Computed values

## Mo₂Pt₃Pd (space group Pmm2), -1% biaxial strain in the (001) plane
vdW-DF2 results
volume: 16 Å³ per atom

## CaCu5-type LaCo₅, +2.4% biaxial strain in the (11-20) plane, other dimensions held
DFT (PBEsol) results
mean distance to the nearest neighbour: 2.512 Å
shortest distance from Co to its first shell of neighbours: 2.439 Å
longest distance from Co to its first shell of neighbours: 2.543 Å

## Hf₃ZrO₈ (space group Amm2), +1% uniaxial strain along [001]
DFT (PBEsol) results
calculated band gap: 4.4 eV

## CdSnSeTe (space group Ima2)
DFT (PBE) results
remark: doubtful: the gap is so narrow that the bands may be crossed or inverted
calculated smallest direct gap: 0.141 eV

## AuInSeTe (space group R3m)
r2SCAN meta-GGA results
calculated band gap: 0.0 eV

## CaSrHf₂O₆ (space group Amm2)
SevenNet-l3i5 (machine-learned potential) results
lowest optical phonon at the zone centre (negative if imaginary): -82.39 cm⁻¹

## C14 Laves phase TiFe₂ (space group P6₃/mmc), +3.6% uniaxial strain along [0001], other dimensions held
DFT (PBE) results
remark: doubtful
density of states within about 0.4 eV of the Fermi level: 1.114 states/eV per atom
spin polarisation near the Fermi level: -8.42 %
largest spin moment on one atom: 1.810 μB
energy relative to the unstrained cell: 13.84 meV/atom
uniaxial stress, positive in tension: 9.762 GPa
experiment: TiFe2 (P63/mmc): ordered moment = 1.4 μB (for Fe, the largest, on the 6h site, at 4 K)

## lanthanum gadolinium oxide (space group P3m1)
DFT (PBEsol) results
lattice constant a: 3.811 Å
lattice constant c: 5.931 Å
density: 7.662 g/cm³
mean distance to the nearest neighbour: 2.335 Å